Computed values

* TiNbN2 (C2/m): DFT-LDA lattice parameter a 15.65 Å, b lattice parameter 3.011 Å, c-axis length 5.249 Å, density 7.203 g/cm^3, average nearest-neighbour interatomic distance 2.115 Å, lattice angle β of the conventional cell 109.3 deg
* VCr2AlO6 (R3): GGA-PBE (remark: not the ground state) cell volume per atom 9.7 Å³/atom
* ordered PtSb0.5As0.5 (P-6m2), -1% biaxial strain in the (0001) plane: GGA-PBEsol (remark: doubtful) Fermi velocity averaged over the Fermi surface 6.549 10⁵ m/s, strain energy 2.685 meV per atom
* Mg2TiSiO6 (R3): RPBE reciprocal of the direction-averaged inverse hole effective mass 1.689 m_e
* Hf3ZrO8 (P-42m), -0.5% uniaxial strain along [001]: GGA-PBE electron band mass 0.90 m_e
* WMoSe4, sheet, +0.5% biaxial strain in its plane: GGA-PBEsol calculated lowest direct bandgap 1.532 eV
* Pb3HfTi2O9 (Pmm2): SevenNet-l3i5 (machine-learned potential) lowest zone-center optical phonon frequency (negative if imaginary) 39.27 cm^-1
* Cs2SrV4O12 (P4/mmm): HSE calculated band gap 4.16 eV
* Ga2PI (P3m1): rev-vdW-DF2 cell volume per atom 30.9 Å³/atom
* Na2TlAlCl6 (P4/mmm): DFT-LDA formation energy from the elements -1.31 eV/atom
* PbBr2 (Cmce): rev-vdW-DF2 cell volume per atom 36.2 Å³/atom [expt.: PbBr2 (Pnma): volume 30.32 Å³/atom (diffraction)]
* B2NP (R3m), +0.8% uniaxial strain along [0001]: PET-MAD-S 1.6 (machine-learned potential) lowest zone-center optical phonon frequency (negative if imaginary) 310.1 cm^-1
* Au8O3S (P-42m), -1.6% biaxial strain in the (001) plane: GGA-PBEsol calculated lowest direct bandgap 0.321 eV
* AuNiO2 (P-4m2): GGA-PBE electronic density of states near the Fermi level (within about 0.2 eV) 0.621 states/eV per atom
* LiNiNbO4 (P4322): PBE+U cell volume per atom 11.2 Å³/atom
* InVO2S2 (Cmmm): AM05 electronic density of states near the Fermi level (within about 0.2 eV) 0.316 states/eV per atom
* SnGeBi4Te8, ultrathin sheet: DFT-LDA reciprocal of the direction-averaged inverse hole effective mass 0.563 m_e
* GaAl3B2P6 (Cm): PET-MAD-S 1.6 (machine-learned potential) formation energy from the elements -0.41 eV/atom
* Pt6GeSi2 (P-6), +1% uniaxial strain along [0001]: r²SCAN strain averaged over the two transverse directions -0.369 %
* TiPtS2Se2 (P3m1): PBE+D3(BJ) electronic density of states near the Fermi level (within about 0.4 eV) 0.225 states/eV per atom
* BaSrIrO4 (I4mm), +4.5% shear strain between [110] and [001]: GGA-PBEsol average nearest-neighbour interatomic distance 2.152 Å, shortest Ba–neighbor distance in the first coordination shell 2.507 Å, maximum first-shell Ba–neighbour separation r_max 2.879 Å
* TiTaAl6 (Cmmm), -3% biaxial strain in the (001) plane: DFT-LDA electronic density of states near the Fermi level (within about 0.2 eV) 0.301 states/eV per atom, strain energy 32.26 meV per atom, avg. in-plane stress (+ = tension) -11.84 GPa
* RuNi2Sn (Fm-3m): PW91 electronic density of states near the Fermi level (within about 0.2 eV) 1.195 states/eV per atom, Fermi velocity averaged over the Fermi surface 1.592 10⁵ m/s
* VAlO3 (R-3), -4.5% biaxial strain in the (0001) plane: GGA-PBEsol electronic density of states near the Fermi level (within about 0.2 eV) 0.334 states/eV per atom, spin polarisation of the electronic states near the Fermi level -90.70 %, largest on-site spin moment 0.692 μ_B, strain energy 32.96 meV per atom, avg. in-plane stress (+ = tension) -14.30 GPa
* anatase titanium(IV) oxide, -2.25% uniaxial strain along [001], other dimensions held: PET-OMat-S (machine-learned potential) (remark: without LO-TO splitting) top zone-centre optical mode 614 cm^-1 [expt.: unstrained TiO2 (anatase, I41/amd): highest zone-centre phonon 639 cm⁻¹ (powder, Raman)]
* LaScAlBiO6 (Pm): DFT-LDA (remark: doubtful: it includes the strain energy of another functional's geometry) formation energy from the elements -2.90 eV/atom
* Li4EuLu3Sn4 (P63mc): PBE+U total magnetic moment per atom 0.59 μB per atom
* Co2ZrSi2 (I4/mmm): GGA-PBEsol electronic density of states near the Fermi level (within about 0.2 eV) 0.507 states/eV per atom
* rock-salt boron nitride: rev-vdW-DF2 Hill shear modulus 319.0 GPa, Young's modulus E in the Hill approximation 749.1 GPa, energy difference ΔE with respect to the P63/mmc phase 1738 meV per atom [expt.: BN (cubic, F-43m): shear modulus 405 GPa (polycrystal, 298 K); BN (α, P63/mmc): Young's modulus 33.73 GPa (ceramic, 298 K, hot-pressed, perpendicular to pressing direction)]
* LiAlSn2Sb4 (I-4), at 3 GPa: GGA-PBE lattice parameter a 6.240 Å, c-axis length 12.66 Å, density 5.110 g/cm^3, average nearest-neighbour interatomic distance 2.647 Å, average Sb-site bond length (4 nearest neighbors) 2.719 Å
* TiNbSi2 (Immm), -3.6% uniaxial strain along [010], other dimensions held: GGA-PBEsol electronic density of states near the Fermi level (within about 0.2 eV) 0.535 states/eV per atom, Fermi velocity averaged over the Fermi surface 5.229 10⁵ m/s, strain energy 12.04 meV per atom, uniaxial stress σ (positive in tension) -7.194 GPa
* tungsten hemicarbide (P-31m), +1.5% biaxial strain in the (0001) plane: PET-OMAD-S (machine-learned potential) strain energy 5.879 meV per atom, avg. in-plane stress (+ = tension) 5.122 GPa